Simulation summary

[PBEsol+DMFT] tetragonal MnCoNi2 [P4/mmm, no. 123]: calculated Eg = 0.0 eV
[PBEsol] orthorhombic V10PtRh [Pmmm, no. 47], superlattice with a 1 + 1 repeat: formation energy = -0.3 eV/atom
[HSE06] triclinic AgFeCl3I [P1, no. 1]: total magnetic moment per atom = 0.8 μB/atom
[CHGNet 0.3.0 (machine-learned potential)] Hg2SeS [P-4m2], 1 + 1 superlattice: bulk elastic modulus = 44 GPa
[LDA] tetragonal GeS2 [P4_2/nmc, no. 137]: optical transition energy (median) = 5.275 eV
[r²SCAN] hexagonal Ni3Sb [P6_3/mmc, no. 194]: V/N = 13 Å³/atom [lab value: Ni3Sb (Pmmn): volume 13.02 Å³/atom (diffraction)]
[PBEsol] orthorhombic Ag5Pd5Sn2 [Pmmm, no. 47], superlattice with a 1 + 1 repeat: density of states N(E) averaged over approximately EF ± 0.4 eV = 0.323 states/eV per atom
[HISS] cubic Sc3ZnN [Pm-3m, no. 221]: calculated Eg = 0.0 eV
[r2SCAN+rVV10] MnNiSeS [Pmm2], 3 + 3 superlattice: ρ = 5.449 g cm⁻³, mean NN distance = 2.232 angstrom, lattice parameter a = 3.602 angstrom, lattice parameter b = 3.610 angstrom, length of lattice vector c = 15.79 angstrom, mean separation ⟨d⟩ between sulfur and its 4 closest neighbors = 2.182 angstrom
[PBEsol] orthorhombic Zr6Ga2CN [Amm2, no. 38], superlattice with a 2 + 2 repeat: V/N = 17 Å³/atom
[HSEsol] alpha-Ta2C [P-3m1]: V/N = 14 Å³/atom [lab value: volume 13.77 Å³/atom (293 K, diffraction)]
[PBEsol] tetragonal Gd2MoO2 [I4/mmm, no. 139]: formation energy = -1.6 eV/atom